Calculated properties

[r2SCAN+rVV10] monoclinic In2Te3Se2 (C2/m, no. 12): cell volume per atom = 31.9 Å3/atom
[r2SCAN+U] orthorhombic V3(BO3)2 (Pnnm, no. 58): cell volume per atom = 9.9 Å3/atom
[r2SCAN+rVV10] trigonal KLaCd2Te2S2 (P-3m1, no. 164): cell volume per atom = 32.0 Å3/atom
[HSE06+D3] tetragonal LiAgInAlSe4 (I-4, no. 82): cell volume per atom = 24.2 Å3/atom
[r2SCAN+rVV10] rhombohedral KCu3S2 (R-3m, no. 166): cell volume per atom = 23.7 Å3/atom [lab value: KCu3S2 (C2/m): volume = 18.23 Å³/atom (diffraction)]
[r2SCANh] BaTaO2N (Pmc21): cell volume per atom = 14.1 Å3/atom
[r²SCAN] cubic Ca2MgZn (Fm-3m, no. 225): cell volume per atom = 27.6 Å3/atom
[r2SCAN+rVV10] hexagonal neodymium trihydroxide: cell volume per atom = 9.4 Å3/atom
[vdW-DF3-opt2] monoclinic KTa2RuTe3 (P21/m, no. 11): cell volume per atom = 26.4 Å3/atom
[r²SCAN] tetragonal ZnCo3S4 (P-4m2, no. 115): cell volume per atom = 18.3 Å3/atom
[r2SCAN+rVV10] orthorhombic PbIn2S4 (Pnma, no. 62): cell volume per atom = 22.2 Å3/atom [lab value: volume = 22.13 Å³/atom (diffraction)]
[r²SCAN] trigonal DyAl2C2 (P-3m1, no. 164): cell volume per atom = 12.7 Å3/atom
[r2SCAN+rVV10] tetragonal Pd2Bi3 (I4/mmm, no. 139): cell volume per atom = 23.3 Å3/atom
[r²SCAN] Re2IrB6 (Cmcm): cell volume per atom = 9.1 Å3/atom
[r²SCAN] hexagonal Pt2Au (P63/mmc, no. 194): cell volume per atom = 16.0 Å3/atom
[r2SCAN+rVV10] Ba2CdAsP (Cmc21): cell volume per atom = 31.3 Å3/atom
[GGA-PBEsol] trigonal PbNb6S8 (P-3, no. 147): cell volume per atom = 17.5 Å3/atom
[r2SCAN+rVV10] cubic InGa3N4 (P-43m, no. 215): cell volume per atom = 12.3 Å3/atom
[r2SCAN+rVV10] half-Heusler HfCoBi: cell volume per atom = 19.1 Å3/atom
[r²SCAN] Ag3Zn2In (P-3m1): cell volume per atom = 17.0 Å3/atom
[r2SCAN+rVV10] Cs2TlAs3P4 (Pnma): cell volume per atom = 30.9 Å3/atom
[HSE] orthorhombic Cs4KGeAs3 (Pnma, no. 62): cell volume per atom = 38.9 Å3/atom
[r²SCAN] trigonal SnTa2O6 (P-31m, no. 162): cell volume per atom = 14.1 Å3/atom [lab value: SnTa2O6 (Cc): volume = 12.85 Å³/atom (diffraction)]
[r2SCAN+U] triclinic CuMnO3 (P-1, no. 2): cell volume per atom = 9.7 Å3/atom
[HSE06+D3] monoclinic Te3O7 (C2/c, no. 15): cell volume per atom = 12.7 Å3/atom
[r2SCAN+rVV10] monoclinic CaMg(O2)2 (P21/c, no. 14): cell volume per atom = 10.9 Å3/atom
[r²SCAN] Bi4S (R-3m): cell volume per atom = 30.1 Å3/atom
[r²SCAN] trigonal Lu3BiSb2 (P-3m1, no. 164): cell volume per atom = 28.6 Å3/atom
[r²SCAN] hexagonal Tl3AsO4 (thallous arsenate) (P63, no. 173): cell volume per atom = 21.6 Å3/atom
[r²SCAN] cubic LiInSi (F-43m, no. 216): cell volume per atom = 20.2 Å3/atom
[r2SCAN+rVV10] cubic Ir6Ga2B (Fm-3m, no. 225): cell volume per atom = 13.6 Å3/atom
[r²SCAN] rhombohedral TiSn3O6 (R3, no. 146): cell volume per atom = 16.9 Å3/atom